Calculated properties

Q: What does PBEsol give for Hf₂SnSiO₈ (I4̄m2, tetragonal) (-1.5% biaxial strain parallel to (110))?
A: The effective mass of electrons is 0.54 mₑ.

Task: estimate the r²SCAN result for Hf₂TiCN₂ (Imm2, orthorhombic).
Answer: volume per atom 11 A^3/atom

Task: estimate the r²SCAN result for α-sodium aluminum dioxide.
Answer: εs 8

Task: estimate the r²SCAN result for GeSiO4 (P-6m2) (at 8 GPa).
Answer: calculated energy band gap 5.5 eV

Task: estimate the PBE result for BAlPSb (Pmm2, orthorhombic).
Answer: formation energy per atom 0.1 eV/atom

Task: estimate the PBE result for GaAl₂N₂As (P2₁, monoclinic).
Answer: lattice constant a 5.935 Å, b 5.531 Å, c-axis lattice parameter 5.943 Å, D_calc 4.425 g/cm³, mean NN distance 2.024 Å and β (conventional cell) 119.3 °

Measurements on AlP (F-43m) find a smallest direct gap of 3.62 eV (zincblende, 298 K).
Q: What does AM05 give for zinc-blende AlP (F-43m)?
A: The calculated minimum vertical band gap is 3.110 eV.

Task: estimate the PBE+D3(BJ) result for copper disulphide (CuS₂) (P6₃/mmc, hexagonal) (remark: doubtful).
Answer: density of electronic states g(E) within roughly 0.2 eV on either side of the Fermi level 0.487 states/eV per atom

Task: estimate the r²SCAN result for GaAl6N7 (R3m) (at 20 GPa).
Answer: hole effective mass (harmonic mean over directions) 0.741 mₑ

Task: estimate the PBEsol result for CsRbSn₂Cl₆ (P4/mmm, tetragonal).
Answer: calculated energy band gap 0.5 eV

Task: estimate the PBE result for HfTaO₄ (P2₁/c, monoclinic).
Answer: volume per atom 12 A^3/atom

Q: What does LDA give for Al2GaAs3 (I-4m2) (+2% biaxial strain in the (110) plane)?
A: The calculated energy band gap is 1.0 eV.

Experimentally, unstrained Cs2MnTe2 (Ibam) has a volume of 43.20 Å³/atom (diffraction).
Q: What does r²SCAN give for Cs₂MnTe₂ (Ibam, orthorhombic) (uniaxially strained by -3% along [010])?
A: The volume per atom is 44 A^3/atom.

Q: What does LDA give for ZrTiN2Br2 (Pmm2)?
A: The volume per atom is 19 A^3/atom.

Task: estimate the PBEsol result for Fe₂Co₂Au₃ (I4mm, tetragonal).
Answer: calculated energy band gap 0.0 eV

Task: estimate the HSE06@PBE result for HfSn₂SiO₈ (Pmmm, orthorhombic) (-1% biaxial strain parallel to (001)).
Answer: calculated minimum vertical band gap 3.714 eV

Q: What does PBE+D3 give for InTe (Fm-3m)?
A: The density of electronic states g(E) within roughly 0.2 eV on either side of the Fermi level is 0.487 states/eV per atom, the average Fermi velocity is 9.496 10⁵ m/s, the free-carrier plasma energy averaged over all directions is 6.608 eV and the direction-averaged ρλ is 11.97 10⁻¹⁶ Ω m².

Task: estimate the MS2 result for niobium monophosphide (NbP) (I4₁md, tetragonal) (+2% biaxial (001) strain at constant perpendicular cell length).
Answer: strain-induced change in total energy 18.18 meV per atom and avg. in-plane stress (+ = tension) 9.141 GPa

Q: What does PBE give for MgZnSe2 (R-3m) (at 1 GPa)?
A: The lattice constant a is 3.831 Å, the c-axis lattice parameter is 18.75 Å, the D_calc is 5.176 g/cm³, the mean NN distance is 2.694 Å, the shortest Mg–neighbor distance in the first coordination shell is 2.737 Å and the longest Mg bond length in the first coordination shell is 2.737 Å.

Task: estimate the PBEsol result for CdCuO₂ (Pmc2₁, orthorhombic).
Answer: D_calc 6.775 g/cm³, mean NN distance 1.995 Å, lattice constant a 3.694 Å, b 5.051 Å, c-axis lattice parameter 5.465 Å and mean distance between the copper site and the 4 closest atoms 1.952 Å

Task: estimate the PBEsol result for RhCo₂Ni (P4/mmm, tetragonal).
Answer: formation energy per atom 0.1 eV/atom

Q: What does HSEsol give for Cu₂CdSnO₄ (C2/m, monoclinic) (+1.5% biaxial (001) strain at constant perpendicular cell length)?
A: The calculated energy band gap is 1.3 eV.

Q: What does r²SCAN give for CSn₂SiO₈ (P3m1, trigonal)?
A: The effective mass of electrons is 0.45 mₑ.

As measured, HfO2 (P21/c) has a band gap of 5.8 eV (monoclinic).
Q: What does PBE give for monoclinic hafnium(IV) oxide (P2₁/c, monoclinic)?
A: The calculated energy band gap is 4.2 eV.

Q: What does LDA give for ordered AlSe₀.₅S₀.₅ (P6̄m2, hexagonal)?
A: The volume per atom is 22 A^3/atom.

Q: What does r²SCAN give for LuSiGeNbO8 (I-4m2)?
A: The volume per atom is 11 A^3/atom.

Task: estimate the rigid-ion Morse (force field) result for Ba2SrTi3O9 (Amm2) (-1.2% biaxial strain in the (001) plane) (remark: doubtful).
Answer: strain-induced change in total energy 4.051 meV per atom and avg. in-plane stress (+ = tension) -4.376 GPa

In experiments on BN (hexagonal, P63/mmc), the formation enthalpy is -60.7 kcal/mol (298 K, combustion calorimetry).
Task: estimate the PET-OMat-S (machine-learned potential) result for boron nitride (BN) (P6̄m2, hexagonal) (remark: doubtful: it includes the strain energy of another functional's geometry).
Answer: formation energy per atom 1.3 eV/atom

Q: What does r²SCAN+rVV10 give for Ti₂CS₂ (I4/mmm, tetragonal)?
A: The lowest ω_opt(Γ) (< 0 if imaginary) is 159.2 1/cm.

Experiment gives In0.5Ga0.5P (alloy, F-43m) a band gap of 1.9 eV (298 K, direct, random alloy (disordered Ga/In)).
Q: What does HSE06@PBE give for CuAu-ordered In₀.₅Ga₀.₅P (P4̄m2, tetragonal)?
A: The calculated minimum vertical band gap is 1.752 eV.

Task: estimate the PBEsol result for RbLaAsCl (R3m, rhombohedral) (-1% biaxial strain parallel to (0001)).
Answer: volume per atom 32 A^3/atom

Q: What does MEAM (force field) give for MnFeCo₃Ni₃ (P4̄m2, tetragonal)?
A: The volume per atom is 11 A^3/atom.